DFT results

| Formula | Symmetry | System | Method | Remark | Result | measured |
|---|---|---|---|---|---|---|
| monoclinic yttrium scandium indium nitride (Y2Sc2InN5) | Cm | - | HSE03 | doubtful: it includes the strain energy of another functional's geometry | ΔE relative to the C2/m configuration -1.758 meV/atom | - |
| orthorhombic ordered Ge0.25Si0.75O2 | Immm | sheared by +4.5% between the [010] and [001] axes | PBE | - | CBM effective mass 0.39 m0 | - |
| monoclinic ordered In0.75Al0.25As | Cm | Cm configuration, 46% heteroatomic pairs | PBE | - | energy per atom referenced to the Cm-ordered phase with 42% unlike pairs -3.424 meV/atom | - |
| tetragonal lead titanium tin oxide (Pb2TiSnO6) | P4/mmm | - | r2SCAN | - | atomic volume 13 Å3/atom | - |
| orthorhombic ordered Hf0.25Ti0.75O2 | Cmmm | (010) biaxial strain, ε = +3% | PBE | doubtful | CBM effective mass 1.15 m0 | - |
| Cs2AuPCl6 | P4/mmm | - | r2SCAN | - | atomic volume 28 Å3/atom | - |
| InGaZnO4 | R3m | +1% uniaxial strain along [11-20] | PBEsol | - | length of lattice vector a 3.316 angstrom; lattice constant c 25.73 angstrom; density 6.340 g cm⁻³; ⟨dNN⟩ 1.984 angstrom; min. Ga–1NN distance 1.918 angstrom; largest Ga–ligand distance in the first coordination shell 1.972 angstrom | InGaZnO4 (amorphous): density 5.9 g/cm³ (film, X-ray reflectivity) |
| MnZn4S5 | P3m1 | -1.6% biaxial strain in the (11-20) plane | PBEsol | - | CBM effective mass 2.53 m0 | - |
| NbPtS4 | P2/m | - | PBE | doubtful: it includes the strain energy of another functional's geometry | E_form -0.6 eV per atom | - |
| orthorhombic magnesium lead fluoride (Mg3PbF8) | Cmmm | - | PBE+D3 | doubtful | CBM effective mass 1.07 m0 | - |
| tetragonal tungsten oxide (WO3) | P4/nmm | - | PBEsol | - | atomic volume 14 Å3/atom | volume 13.83 Å³/atom (diffraction) |
| Co3Si2 | P-6m2 | - | PBEsol | - | atomic volume 11 Å3/atom | - |
| hexagonal TaSiC2 | P63mc | at 5 GPa | PBEsol | - | N(E) within ~0.2 eV of EF 0.336 states/eV per atom | - |
| triclinic tantalum niobium tungsten sulfide (TaNbW2S8) | P1 | - | r2SCAN | doubtful: the average over energy may be far from the value at the Fermi level itself, and can even change the other way | N(E) within ~0.4 eV of EF 0.373 states/eV per atom | - |
| monoclinic ordered Hf0.5Zr0.5O2 | Pc | (001) biaxial strain, ε = -1.5% | PBEsol | - | atomic volume 11 Å3/atom | - |
| trigonal vanadium tin platinum selenide (VSnPtSe6) | P3m1 | (0001) biaxial strain, ε = -1% | rev-vdW-DF2 | - | length of lattice vector a 3.683 angstrom; lattice constant c 17.12 angstrom; density 6.924 g cm⁻³; ⟨dNN⟩ 2.588 angstrom; min. Pt–1NN distance 2.512 angstrom; largest Pt–ligand distance in the first coordination shell 2.522 angstrom | - |